DFT results

According to SevenNet-l3i5 (machine-learned potential), tetragonal Ca₂CdZnSe₄ in P4/mmm has a shear modulus (VRH average) of 26.55 GPa, a VRH-averaged elastic modulus E of 68.50 GPa, a single-crystal elastic constant C11 of 95.29 GPa, a single-crystal elastic constant C12 of 34.49 GPa, a single-crystal elastic constant C13 of 32.84 GPa and a single-crystal elastic constant C33 of 98.72 GPa.
According to MACE-MPA-0 (machine-learned potential), NaLiV2Se4 in P2/m has a shear modulus (VRH average) of 18.56 GPa and a VRH-averaged elastic modulus E of 48.70 GPa.
At the EAM (force field) level, hcp Ag in P63/mmc shows a shear modulus (VRH average) of 36.15 GPa, a VRH-averaged elastic modulus E of 97.12 GPa, an E − E_fcc of 0.33 meV atom⁻¹, a ν (Hill average) of 0.343, a polycrystalline longitudinal sound velocity of 3.803 km s⁻¹ and a S-wave velocity of the polycrystalline material of 1.858 km s⁻¹. In the lab, Ag (Fm-3m) shows a shear modulus of 30.3 GPa (293 K, isotropic aggregate), a longitudinal speed of sound of 3650 m/s (298 K) and a transverse speed of sound of 1.61 km/s (polycrystal, 295 K). In the lab, Ag (fcc, Fm-3m) shows a Young's modulus of 83 GPa and a Poisson's ratio of 0.367.
According to revPBE+D3(BJ), tetragonal Cd₃SSe₂ in I4̄m2 has a shear modulus (VRH average) of 11.92 GPa, a VRH-averaged elastic modulus E of 33.28 GPa, a single-crystal elastic constant C11 of 74.77 GPa, a single-crystal elastic constant C12 of 37.30 GPa and a single-crystal elastic constant C13 of 48.73 GPa.